{"compound": "tetragonal O6ScSr2V", "space_group": "P4/mmm, #123", "system": "at 4 GPa", "method": "DFT (PBEsol)", "cell volume per atom [Å³/atom]": 12}
{"compound": "monoclinic LiMnO2", "space_group": "P2/c, #13", "method": "DFT (PBE)", "remark": "doubtful: the differences between the cells may be largely numerical noise or rounding", "harmonic mean of the directional hole effective masses [mₑ]": 0.857}
{"compound": "trigonal C2SiSn", "space_group": "P3m1, #156", "system": "-3% uniaxial strain along [0001], other dimensions held", "method": "r2SCAN meta-GGA", "electron band mass [mₑ]": 0.39}
{"compound": "orthorhombic NbO4Sc", "space_group": "Pmn21, #31", "system": "-1% uniaxial strain along [001]", "method": "DFT (PBEsol)", "longest O–neighbour distance in the first coordination sphere [angstrom]": 2.136, "⟨ε_⊥⟩ [%]": 0.256}
{"compound": "monoclinic O8Ta2TiW", "space_group": "Pm, #6", "method": "DFT (PBE)", "cell volume per atom [Å³/atom]": 12}
{"compound": "rhombohedral Co2NiRuSi8", "space_group": "R3m, #160", "system": "-3% uniaxial strain along [1-100]", "method": "GFN1-xTB (tight binding)", "E_strained − E_unstrained [meV per atom]": 4.199, "uniaxial tensile stress (negative in compression) [GPa]": -3.070}
{"compound": "tetragonal Al2IrMn", "space_group": "P4/mmm, #123", "method": "r2SCAN meta-GGA", "remark": "doubtful: it includes the strain energy of another functional's geometry", "ΔH_f [eV atom⁻¹]": -0.6}
{"compound": "S3SeZr2", "system": "2D slab, -0.8% biaxial strain in its plane", "method": "r2SCAN meta-GGA", "remark": "doubtful", "electron band mass [mₑ]": 1.72}
{"compound": "YBa2Cu3O7", "space_group": "Pmmm", "system": "+2% uniaxial strain along [100]", "method": "r2SCAN meta-GGA", "longest Y–neighbour distance in the first coordination sphere [angstrom]": 2.397, "⟨ε_⊥⟩ [%]": -0.679}
{"compound": "orthorhombic GeSe2Sn", "space_group": "Pmc21, #26", "method": "rev-vdW-DF2", "cell volume per atom [Å³/atom]": 25}
{"compound": "hexagonal H6LaO6Y", "space_group": "P-6, #174", "method": "MS2", "harmonic mean of the directional hole effective masses [mₑ]": 1.059}
{"compound": "tetragonal PbS3Zr", "space_group": "P4mm, #99", "method": "MACE-MPA-0 (machine-learned potential)", "remark": "without LO-TO splitting", "highest optical phonon frequency at Γ [cm⁻¹]": 397}
{"compound": "monoclinic Cr2NbP4Zr", "space_group": "Pm, #6", "system": "at 6 GPa", "method": "DFT (PBEsol)", "electronic DOS in a window of about ±0.2 eV centered on the Fermi energy [states/eV per atom]": 0.525, "spin polarization near E_F [%]": 10.72, "maximum local spin moment [μB]": 2.465}
{"compound": "rhombohedral EuSeSrTe", "space_group": "R3m, #160", "system": "-4.5% uniaxial strain along [0001]", "method": "MACE-MPA-0 (machine-learned potential)", "E_strained − E_unstrained [meV per atom]": 10.01, "uniaxial tensile stress (negative in compression) [GPa]": -2.052}
{"compound": "tetragonal Co2Pt3Si10", "space_group": "I4/mmm, #139", "system": "+2.4% biaxial strain in the (001) plane", "method": "DFT (PBEsol)", "cell volume per atom [Å³/atom]": 15}
{"compound": "trigonal Co2NiSi6", "space_group": "P-3m1, #164", "system": "+1.2% uniaxial strain along [0001]", "method": "MACE-MPA-0 (machine-learned potential)", "cell volume per atom [Å³/atom]": 13}
{"compound": "zinc-blende CdTe", "space_group": "F-43m", "method": "MS2", "cell volume per atom [Å³/atom]": 34, "observed": "volume 34.01 Å³/atom (diffraction)"}
{"compound": "B2 MnPd", "space_group": "Pm-3m, #221", "system": "-1.5% biaxial strain in the (110) plane", "method": "DFT-LDA", "cell volume per atom [Å³/atom]": 13, "observed": "unstrained MnPd (Pm-3m): volume 15.63 Å³/atom (diffraction)"}
{"compound": "orthorhombic O4TaTi", "space_group": "Cmc21, #36", "method": "DFT (PBEsol)", "net magnetization [μB per atom]": 0.2}
{"compound": "trigonal GeSi", "space_group": "P3m1, #156", "system": "+1% uniaxial strain along [1-100], other dimensions held", "method": "Tersoff (force field)", "E_strained − E_unstrained [meV per atom]": 1.080, "uniaxial tensile stress (negative in compression) [GPa]": 1.639}
{"compound": "AuPbO2", "space_group": "P63/mmc", "system": "+1.6% uniaxial strain along [0001], other dimensions held", "method": "DFT (PBE)", "electronic DOS in a window of about ±0.2 eV centered on the Fermi energy [states/eV per atom]": 0.378, "E_strained − E_unstrained [meV per atom]": 2.713, "uniaxial tensile stress (negative in compression) [GPa]": 2.873}
{"compound": "trigonal BaSi2", "system": "-4.5% biaxial strain in the (0001) plane", "method": "r2SCAN meta-GGA", "remark": "without LO-TO splitting", "highest optical phonon frequency at Γ [cm⁻¹]": 474, "observed": "BaSi2 (orthorhombic, Pnma): highest zone-centre phonon 486 cm⁻¹ (film, Raman microscopy)"}
{"compound": "monoclinic Co2RhRu", "space_group": "C2/m, #12", "system": "+2% biaxial strain in the (100) plane", "method": "PET-OMat-S (machine-learned potential)", "E_strained − E_unstrained [meV per atom]": 13.01, "average in-plane normal stress (+ tensile, − compressive) [GPa]": 7.977}
{"compound": "tetragonal Ge3Si2Sn", "space_group": "I-4m2, #119", "system": "+0.75% biaxial strain in the (001) plane", "method": "GFN1-xTB (tight binding)", "E_strained − E_unstrained [meV per atom]": 0.829, "average in-plane normal stress (+ tensile, − compressive) [GPa]": 0.713}
{"compound": "cubic CuTe", "space_group": "F-43m, #216", "method": "DFT (PBEsol)", "electronic DOS in a window of about ±0.2 eV centered on the Fermi energy [states/eV per atom]": 0.713, "mean carrier speed at the Fermi energy [10⁵ m/s]": 6.473}
{"compound": "HgCd2S2Se", "space_group": "Imm2", "method": "HSE06@PBE", "computed minimum direct band gap [eV]": 1.133}
{"compound": "C49 Si2Ti", "method": "TPSS", "computed E_g [eV]": 0.0, "observed": "band gap 0 eV (C49, metallic, no gap)"}
{"compound": "monoclinic Ag3Cu3Sn2", "space_group": "Pm, #6", "system": "+1% uniaxial strain along [001]", "method": "r2SCAN meta-GGA", "electronic DOS in a window of about ±0.2 eV centered on the Fermi energy [states/eV per atom]": 0.246, "E_strained − E_unstrained [meV per atom]": 0.166, "uniaxial tensile stress (negative in compression) [GPa]": 0.455}
{"compound": "tetragonal KLaO4Ru", "space_group": "I4mm, #107", "system": "+1.5% biaxial strain in the (001) plane", "method": "DFT (PBE)", "computed E_g [eV]": 0.0}
{"compound": "monoclinic Nb3Se8Ta", "space_group": "P2/m, #10", "system": "+1.5% biaxial strain in the (100) plane", "method": "DFT (PBEsol)", "cell volume per atom [Å³/atom]": 22}
{"compound": "cubic Hf3InN4", "space_group": "Pm-3m, #221", "method": "DFT (PBEsol)", "crystallographic density D_x [g cm⁻³]": 12.37, "nearest-neighbor distance averaged over all atoms [angstrom]": 2.280, "length of lattice vector a [angstrom]": 4.560, "average In-site bond length (6 nearest neighbors) [angstrom]": 2.280}
{"compound": "Al3Co", "space_group": "Pm-3m", "method": "PET-OMat-S (machine-learned potential)", "lowest optical-branch frequency at the BZ center (negative for an imaginary mode) [cm⁻¹]": 149.2}